Calculations on the barium strontium oxide Ba3SrO4 (space group Pm-3m) with rigid-ion Morse (force field) yield a cell volume per atom of 20 Å³/atom. Calculations on Bi2TiAlO6 (space group I4/m) with PBEsol yield a cell volume per atom of 12 Å³/atom. With PBEsol, we obtain for the titanium zirconium tin oxide Ti2ZrSnO8 (space group I-4) (uniaxially strained by +1.2% along [001]) a cell volume per atom of 11 Å³/atom. With PBEsol, we obtain for Ba3SnS4 (space group Pm-3m) a cell volume per atom of 30 Å³/atom. Calculations on CrMoN2 (space group P-3m1) with PBE (remark: doubtful) yield a cell volume per atom of 9 Å³/atom. With rev-vdW-DF2, we obtain for SnGeO2 (space group Cm) a cell volume per atom of 17 Å³/atom. Calculations on the titanium niobium carbide Ti3Nb3C4 (space group P-3m1) (external pressure of 5 GPa) with PBEsol yield a cell volume per atom of 12 Å³/atom. With LDA, we obtain for the calcium tantalum tin oxide Ca2TaSnO6 (space group P4/mmm) a cell volume per atom of 13 Å³/atom. With LAK, we obtain for Pb4Ge3Sn (space group Pmm2) a cell volume per atom of 36 Å³/atom. As measured, unstrained ZnSiO3 (C2/c) has a volume of 11.05 Å³/atom (diffraction). Calculations on zinc metasilicate (ZnSiO3) (space group Ibam) ((001) plane strained biaxially by +3%) with PBEsol yield a cell volume per atom of 15 Å³/atom. With PET-OMat-S (machine-learned potential), we obtain for intermetallic Ti4Ir7Co (space group C2/m) a cell volume per atom of 16 Å³/atom. With optB88-vdW, we obtain for the zinc manganese telluride ZnMnTe2 (space group Pmmm) a cell volume per atom of 24 Å³/atom. With PET-OMat-S (machine-learned potential), we obtain for InAlPAs (space group R3m) a cell volume per atom of 25 Å³/atom. Experimentally, unstrained TaVO5 (Pnma) has a volume of 16.19 Å³/atom (diffraction). With PBE, we obtain for the tantalum vanadium oxide TaVO5 (space group P2_1/m) ((100) plane strained biaxially by -1%) a cell volume per atom of 13 Å³/atom. In experiments on unstrained NiSi (Pnma), the volume is 12.10 Å³/atom (diffraction). Calculations on B31 nickel monosilicide ((001) plane strained biaxially by +2%) with PBE yield a cell volume per atom of 12 Å³/atom. Measurements on InTe (Fm-3m) find a volume of 29.22 Å³/atom (diffraction). With LDA, we obtain for indium monotelluride (InTe) (space group I4/mcm) a cell volume per atom of 30 Å³/atom. When TiC (Fm-3m) at ambient pressure is measured, the volume is 10.13 Å³/atom (diffraction). Calculations on rock-salt titanium carbide (external pressure of 4 GPa) with r2SCAN yield a cell volume per atom of 10 Å³/atom. As measured, MgSiO3 (Pbca) has a volume of 10.42 Å³/atom (diffraction). Calculations on MgSiO3 (space group Cm) with PBEsol (remark: doubtful) yield a cell volume per atom of 10 Å³/atom. Calculations on the potassium copper nickel fluoride K4CuNiF8 (space group P4/mmm) with PBE+U yield a cell volume per atom of 16 Å³/atom. With PBE, we obtain for intermetallic MnFe2Co (space group R-3m) (remark: doubtful) a cell volume per atom of 11 Å³/atom. Calculations on intermetallic RhCu2Al (space group P4/mmm) with PBE yield a cell volume per atom of 13 Å³/atom. With MACE-MPA-0 (machine-learned potential), we obtain for Ga2SbAs (space group Pmm2) ((001) plane strained biaxially by +1%) a cell volume per atom of 27 Å³/atom. Calculations on InGaSeTe (space group R3m) with PBEsol+D3(BJ) yield a cell volume per atom of 27 Å³/atom. In the lab, ScN (Fm-3m) shows a volume of 10.94 Å³/atom (diffraction). With r²SCAN+rVV10, we obtain for rock-salt scandium nitride (space group Fm-3m) a cell volume per atom of 11 Å³/atom. In the lab, SrSnO3 (Pnma) shows a volume of 13.07 Å³/atom (diffraction). With AM05, we obtain for cubic strontium stannate a cell volume per atom of 14 Å³/atom. With GFN1-xTB (tight binding), we obtain for the cobalt nickel silicide Co3NiSi8 (space group Cmmm) ((001) plane strained biaxially by +0.8%) a cell volume per atom of 14 Å³/atom. With PBEsol, we obtain for GaAl3As3Sb (space group R3m) a cell volume per atom of 24 Å³/atom. When PbSnO3 (Fd-3m) at ambient pressure is measured, the volume is 15.39 Å³/atom (diffraction). With SevenNet-l3i5 (machine-learned potential), we obtain for cubic perovskite lead metastannate (external pressure of 3 GPa) a cell volume per atom of 14 Å³/atom. With r2SCAN, we obtain for intermetallic SrBi (space group Cmcm) a cell volume per atom of 37 Å³/atom. Calculations on the cadmium mercury zinc sulfide Cd2HgZnS4 (space group P3m1) (P3m1 site ordering, fraction of unlike pairs = 20%) with PET-OMAD-S+D3(BJ) (machine-learned potential) yield a cell volume per atom of 23 Å³/atom. With PET-OMAD-S (machine-learned potential), we obtain for wurtzite magnesium selenide (space group P6_3mc) a cell volume per atom of 26 Å³/atom. In experiments on unstrained KBe2BO3F2 (R32), the volume is 11.78 Å³/atom (diffraction). Calculations on KBBF (KBe2BO3F2) (space group R32) ((0001) plane strained biaxially by -2.25%) with PET-MAD-S 1.6 (machine-learned potential) yield a cell volume per atom of 12 Å³/atom.